CuHfNS in R-3m, O substituting for S, 1 in 8 | r2SCAN | a: 3.603 Å | lattice parameter c: 29.31 Å | mean distance between the dopant and its 4 nearest neighbours: 2.216 Å | change in average atomic volume: -1.999 %
Ba₂Ti₁₃O₂₂ in Cmce, sulfur incorporated on the oxygen sublattice (site 5 of 7), on 1 of 44 sublattice sites | r2SCAN | a: 11.70 Å | b lattice parameter: 10.07 Å | lattice parameter c: 14.13 Å | mean distance between the dopant and its 4 nearest neighbours: 2.277 Å | change in average atomic volume: 1.700 %
Pd₇Au₆Sn₃ in P4/mmm | r2SCAN | a: 4.025 Å | lattice parameter c: 16.64 Å
zinc metal in R-3m, substitutional cadmium (site 1 of 2), with 3.7% cadmium | r2SCAN (remark: doubtful: the k-mesh, or the interpolation on it, may be too coarse) | a: 2.603 Å | lattice parameter c: 22.93 Å | mean distance between the dopant and its 12 nearest neighbours: 2.865 Å | change in average atomic volume: 5.251 %
V3Co in Pm-3n, Ge substituting for Co, 1 in 8 | r2SCAN | a: 4.630 Å | mean distance between the dopant and its 12 nearest neighbours: 2.612 Å | change in average atomic volume: 0.955 %
CaYPd₄Al₂ in P-6m2 | r2SCAN | a: 4.329 Å | lattice parameter c: 9.410 Å
Y2Pt3PdGa4 in C222 | r2SCAN | a: 5.841 Å | b lattice parameter: 5.851 Å | lattice parameter c: 10.71 Å
PdCu₅ in Cmmm | r2SCAN | a: 3.678 Å | b lattice parameter: 10.78 Å | lattice parameter c: 3.654 Å
thortveitite-type Ca2As2O7 in C2/m | HSE06 | a: 7.056 Å | b lattice parameter: 9.357 Å | lattice parameter c: 4.930 Å | volumetric mass density: 3.563 g/cm³ | mean nearest-neighbour distance: 1.791 Å | conventional-cell β: 101.6 degrees
GaAl3P3As in Cm, Ge substituting for Ga, 1 in 4 | r2SCAN | a: 12.98 Å | b lattice parameter: 3.903 Å | lattice parameter c: 6.772 Å | mean distance between the dopant and its 4 nearest neighbours: 2.418 Å | change in average atomic volume: 0.244 %
La₃Ag₂Al₇ in R-3m, copper incorporated on the silver sublattice, on 1 of 8 sublattice sites | r2SCAN | a: 5.693 Å | lattice parameter c: 26.95 Å | mean distance between the dopant and its 6 nearest neighbours: 2.663 Å | change in average atomic volume: -0.631 %
La₅In₂As in I4/mcm | r2SCAN | a: 8.798 Å | lattice parameter c: 12.73 Å
gamma′-Cu₃Al, germanium incorporated on the copper sublattice (site 1 of 2), on 1 of 24 sublattice sites | r2SCAN | a: 4.192 Å | b lattice parameter: 5.197 Å | lattice parameter c: 4.478 Å | mean distance between the dopant and its 12 nearest neighbours: 2.619 Å | change in average atomic volume: 1.207 %
Na₂CdSnS₄ in I-4 | PBEsol | a: 6.443 Å | lattice parameter c: 10.14 Å | volumetric mass density: 3.197 g/cm³ | mean nearest-neighbour distance: 2.509 Å | shortest interatomic distance: 2.403 Å
zinc orthosilicate-V in Imma, arsenic incorporated on the zinc sublattice (site 2 of 3), on 1 of 8 sublattice sites | r2SCAN | a: 5.868 Å | b lattice parameter: 11.61 Å | lattice parameter c: 8.521 Å | mean distance between the dopant and its 6 nearest neighbours: 2.204 Å | change in average atomic volume: 4.474 %
2H-gallium monophosphide | r2SCAN | a: 3.840 Å | lattice parameter c: 6.335 Å [expt.: GaP (P63mc): a = 3.842, c = 6.335 Å (nanostructure, synchrotron X-ray diffraction)]
Ba₂TlNbO₆ in R-3, strontium incorporated on the barium sublattice, on 1 of 8 sublattice sites | r2SCAN | a: 5.961 Å | lattice parameter c: 14.48 Å | mean distance between the dopant and its 12 nearest neighbours: 2.947 Å | change in average atomic volume: -0.728 %
TiPt₂S₂Se₄ in P-3m1 | r²SCAN+D3(BJ) | a: 3.628 Å | lattice parameter c: 16.49 Å
MgV2Pd9 in P4/mmm | r2SCAN | a: 3.873 Å | lattice parameter c: 11.78 Å
SnGeSSe in P2₁/m | r²SCAN+rVV10 | a: 4.444 Å | b lattice parameter: 3.898 Å | lattice parameter c: 11.21 Å | volumetric mass density: 5.170 g/cm³ | mean nearest-neighbour distance: 2.522 Å | conventional-cell β: 90.66 degrees
MgLa₃Pt₂AuIn₂ in Amm2 | r2SCAN | a: 4.225 Å | b lattice parameter: 13.40 Å | lattice parameter c: 7.714 Å | volumetric mass density: 9.564 g/cm³ | mean nearest-neighbour distance: 2.946 Å | shortest interatomic distance: 2.746 Å
Ca₃Ag₄Al₇ in P-1 | r2SCAN | a: 4.385 Å | b lattice parameter: 8.310 Å | lattice parameter c: 8.613 Å
Hf2Pt3Se5Te5 in P1 | r²SCAN+D3(BJ) | a: 3.811 Å | b lattice parameter: 6.332 Å | lattice parameter c: 16.22 Å
Ca₃Zn₂Ga in P-3m1 | r2SCAN | a: 5.161 Å | lattice parameter c: 12.68 Å | volumetric mass density: 3.640 g/cm³ | mean nearest-neighbour distance: 3.147 Å | avg. distance from Ca to its 8 NNs: 3.164 Å